Calculated properties

DFT-r2SCAN gives orthorhombic Mn2LuGe2 (Fmmm, No. 69) a net spin moment of 1.41 μ_B/atom. r²SCAN+rVV10 predicts that trigonal Cu2MgSrSi2 (P-3m1, No. 164) has a V/N of 18.1 Å^3/atom. DFT-PBEsol predicts that MgGa (R-3m) has an a-axis length of 3.113 Å, a c of 13.56 Å, a density of 4.116 g cm⁻³ and a mean nearest-neighbour (NN) spacing of 2.887 Å. DFT-PBEsol predicts that monoclinic Rb2CN2 (C2/m, No. 12) has an isotropic shear modulus μ (Hill approximation) of 10.44 GPa, a Young's modulus E in the Hill approximation of 27.99 GPa, a Hill-averaged Poisson ratio of 0.341, a polycrystalline longitudinal elastic wave velocity v_l of 3.523 km s⁻¹ and a polycrystalline transverse sound velocity of 1.732 km s⁻¹. GW (G₀W₀@r²SCAN) predicts that orthorhombic SeOF2 (Pca2_1, No. 29) (at 8 GPa) has a calculated E_g (direct) of 5.671 eV. DFT-r2SCAN gives delta-Al3Ni2 (P-3m1) (-3% uniaxial strain along [11-20]) a lowest ω_opt(Γ) (< 0 if imaginary) of 207.5 cm-1. r²SCAN+D3(BJ) predicts that Ga2AlTe3 (C2/m) (+1.2% uniaxial strain along [010]) has an a-axis length of 17.65 Å, a b of 4.140 Å, a c of 10.63 Å, a density of 4.899 g cm⁻³, a mean nearest-neighbour (NN) spacing of 2.553 Å and a shortest Al nearest-neighbour distance of 2.464 Å. DFT-r2SCAN gives CsCl-type InRh (+0.8% biaxial strain in the (110) plane) a V/N of 16.6 Å^3/atom. Experiment gives unstrained InRh (Pm-3m) a volume of 16.32 Å³/atom (diffraction). DFT-PBEsol gives tetragonal CdAuNi2 (P4/mmm, No. 123) (-1% uniaxial strain along [100]) a lowest ω_opt(Γ) (< 0 if imaginary) of 92.23 cm-1. DFT (LDA) predicts that BaNiRhP2 (I-4m2) has a calculated band-gap energy of 0.00 eV. PBEsol+D3(BJ) gives triclinic AsPO2F6 (P-1, No. 2) (at 4 GPa) a calculated E_g (direct) of 5.071 eV. DFT-PBEsol gives trigonal YCsSe2 (P-3m1, No. 164) a bulk modulus B of 38 GPa. DFT-HSE06 gives GaAl4PSb4 (R3m) (+3% biaxial strain in the (0001) plane) a calculated band-gap energy of 0.66 eV. DFT-PBEsol predicts that BaSrCu2 (P4/mmm) has a ΔH_f of 0.10 eV atom⁻¹. DFT-PBEsol gives orthorhombic Sn3Si6C (Imm2, No. 44) (+3% biaxial strain in the (001) plane) an a-axis length of 4.006 Å, a b of 4.031 Å, a c of 27.52 Å, a density of 4.011 g cm⁻³, a mean nearest-neighbour (NN) spacing of 2.366 Å and a shortest C nearest-neighbour distance of 2.154 Å. DFT-PBEsol gives tetragonal Tl2MgSiTe4 (I-42m, No. 121) a lowest ω_opt(Γ) (< 0 if imaginary) of 25.11 cm-1. MACE-MPA-0+D3(BJ) (machine-learned potential) gives Ge2Bi2TeSe5 (Cm) a bulk modulus B of 28 GPa. DFT-r2SCAN predicts that rhombohedral Pb2AgLiI6 (R3, No. 146) (at 8 GPa) has a V/N of 30.5 Å^3/atom. DFT-HSE06 gives monoclinic Al2InNP2 (Cm, No. 8) (remark: without LO-TO splitting) a highest-frequency Γ mode without LO–TO splitting of 651 cm-1. DFT-PBEsol predicts that tetragonal In2CaSe4 (I422, No. 97) has a bulk modulus B of 34 GPa. DFT-r2SCAN predicts that CdHg2ZnTe4 (P3m1) has a ΔH_f of -0.36 eV atom⁻¹. vdW-DF3-opt2 gives monoclinic ordered Ba0.5Sr0.5Bi5 (C2/m, No. 12) a mean density of states in a window of roughly ±0.4 eV centred on E_F of 0.538 states/eV per atom. SevenNet-0 (machine-learned potential) gives NbVW (P-3m1) a lowest ω_opt(Γ) (< 0 if imaginary) of 75.78 cm-1. DFT-PBEsol gives rhombohedral ZnK4Sb2 (R-3m, No. 166) a lowest ω_opt(Γ) (< 0 if imaginary) of 24.99 cm-1.